First-principles data

## GaBP2 [R3m], biaxially strained by +1% in the (0001) plane
GW (G₀W₀@r2SCAN) results
calculated band-gap energy: 1.42 eV

## MgZn2O3 [I4/mmm], +0.75% biaxial strain in the (001) plane
r2SCAN results
out-of-plane strain ε_⊥ for the (001) orientation: -0.715 %

## Ta2Nb2CN [P3m1], biaxially strained by +1% in the (0001) plane
PBEsol results
remark: without LO-TO splitting
maximum zone-center phonon frequency (no LO-TO splitting): 640 cm⁻¹

## Sb4S5 [P21], at 3 GPa
r2SCAN+D3(BJ) results
calculated band-gap energy: 1.13 eV

## LaLuAg2Cu2Zn6 [Imm2], biaxially strained by +0.8% in the (010) plane
SevenNet-l3i5 (machine-learned potential) results
remark: without LO-TO splitting
maximum zone-center phonon frequency (no LO-TO splitting): 225 cm⁻¹

## CV2 [P-3m1], +2% uniaxial strain along [0001]
GFN1-xTB (tight binding) results
atomic volume: 10.9 A^3/atom
measured: unstrained CV2 (Pbcn): volume 10.99 Å³/atom (diffraction)

## V2Al [Cmcm], biaxially strained by +1% in the (010) plane
vdW-DF-cx results
electronic DOS in a window of about ±0.2 eV centered on the Fermi energy: 0.915 states/eV per atom

## ordered In0.125Ga0.375Al0.5P [R3m]
PBEsol results
CBM effective mass: 0.36 m_e

## 21R-SiC [R3m], +3.6% uniaxial strain along [1-100], other dimensions held
PBEsol results
lowest optical-branch frequency at the BZ center (negative for an imaginary mode): 120.8 cm⁻¹
relative permittivity ε_r (electronic contribution, averaged over directions): 7.287
isotropically averaged refractive index n(λ → ∞): 2.700
measured: unstrained SiC (3C, F-43m): electronic permittivity 6.38 (298 K); unstrained SiC (moissanite, P63mc): refractive index 2.69 (single crystal)

## RbIn2IBr2 [I4/mmm]
PBEsol results
highest Gamma-point phonon wavenumber of the calculated cell: 122.7 cm⁻¹

## CsSrInCl6 [P312]
LC-ωPBE+SOC results
calculated band-gap energy: 10.79 eV

## MgZn5S3Se3 [P3m1]
r2SCAN results
calculated minimum direct energy gap: 2.237 eV

## InGaBAlAs4 [Pm]
r2SCAN results
mean distance between the As site and its first-shell neighbors: 2.373 angstrom

## Pb3CdSe4 [R-3m]
SOGGA11 results
formation energy from the elements: -0.52 eV per atom

## In2Ge2O7 [Fd-3m]
rev-vdW-DF2 results
remark: doubtful: it includes the strain energy of another functional's geometry
formation energy from the elements: -1.77 eV per atom

## ordered Hg0.5Cd0.5S0.5Se0.5 [P63mc]
LMBJ results
calculated minimum direct energy gap: 1.055 eV